crystal; space group; case; method; remark; volume [Å³/atom]; experiment
orthorhombic K3HF2; Immm; -; SevenNet-0 (machine-learned potential); -; 20.8; -
tetragonal Al2SrS4; I422; -; PBEsol; -; 22.8; -
tetragonal AlCuMo2; P4/mmm; -; HSE03; -; 14.4; -
orthorhombic BaSiO3; -; -; r²SCAN; -; 16.1; -
tetragonal AgPd3Hf2; P4mm; -; r²SCAN; -; 17.2; -
4H-ZnS; -; under 5 GPa; PBEsol; -; 18.2; ZnS (4-layer polytype, P63mc) at ambient pressure: volume 19.81 Å³/atom (diffraction)
tetragonal SnMg3Se4; I-42m; -; r2SCAN+D3(BJ); -; 28.6; -
rhombohedral BiKTe2; R-3m; -; r²SCAN; -; 37.2; -
PbHgSeTe; P-6m2; -; rVV10; -; 39.0; -
rhombohedral ordered Sn0.4Ge0.6Se0.2Te0.8; R3m; (11-20) plane strained biaxially by -1.6%; r2SCAN+rVV10; -; 27.5; -
rhombohedral LuCaSeS; R3m; -; HSE12s; -; 22.4; -
hexagonal GaHf2C; P63/mmc; -; MS0; -; 15.9; -
trigonal ordered Hf0.75Ti0.25P; P3m1; under 5 GPa; r²SCAN; -; 16.8; -
orthorhombic Li2GeSe2Te; Imm2; (001) plane strained biaxially by +3%; AM05; -; 26.4; -
Al4PAs3; R3m; +2% biaxial strain in the (0001) plane; GFN1-xTB (tight binding); -; 22.2; -
tetragonal Al2GaP2Sb; I-4m2; under 2 GPa; SCAN; -; 22.5; -
rhombohedral SnGa2I6; R3; -; HSE06+D3; -; 42.9; -
tetragonal WBa2O4; I4/mmm; -; HSE06; -; 15.4; -
monoclinic PdP2; C2/c; ε_[001] = -0.8%, uniaxial; MACE-MPA-0 (machine-learned potential); -; 17.1; -
tetragonal PbLiAs; P4/nmm; -; r²SCAN; -; 22.1; -
monoclinic Fe2TlNaS4; Cm; -; r²SCAN; "not the ground state; doubtful"; 21.0; -
rhombohedral Ga4HgP4Se; R3m; -; PET-MAD-S 1.6 (machine-learned potential); -; 21.7; -
trigonal Cd2MgSe3; P-3m1; -; PET-OMAD-S (machine-learned potential); -; 21.7; -
HfO2; P42/nmc; -; MS-B86bl; -; 11.2; HfO2 (P21/c): volume 11.53 Å³/atom (diffraction)
tetragonal GaBAs2; P-4m2; under 12 GPa; PBEsol; -; 16.1; -
trigonal Zn2MgSeTe2; P3m1; ε_[0001] = +1.2%, uniaxial; LDA; -; 26.6; -
triclinic ordered AlTeBr0.25Cl0.25I0.5; P1; -; HSE06+D3(BJ); -; 32.8; -
scheelite-type TcAgO4; -; -; PET-OMat-S (machine-learned potential); -; 14.6; volume 13.84 Å³/atom (100 K, diffraction)
orthorhombic CoGa5Ta2; C222; -; PBEsol; doubtful: it relaxed to a cell whose proportions differ from the given one's by over 8%; 14.8; -
monoclinic MnCaS2O8; C2/m; -; r2SCAN0; -; 12.8; -
rhombohedral ordered Sn0.5Ge0.5; R-3m; -; PBEsol; -; 28.8; -
monoclinic Zr2TiS2Se4; C2/m; -; rVV10; -; 23.9; -